BEEF-vdW gives hexagonal Sc3In a formation energy per atom of -0.28 eV/atom.
rVV10 predicts that CTGS (Ca3Ga3TaSi2O14) has a formation energy per atom of -2.80 eV/atom.
PBE0 gives InVO4 (Cmcm) a formation energy per atom of -2.15 eV/atom.
PET-OMATPES (a learned potential that was trained on r2SCAN), at its own relaxed structure and not DFT's predicts that orthorhombic Cr7C3 has a formation energy per atom of -0.10 eV/atom. When it is measured, the formation enthalpy is -149.2 kJ/mol (298 K, adiabatic oxygen combustion calorimetry).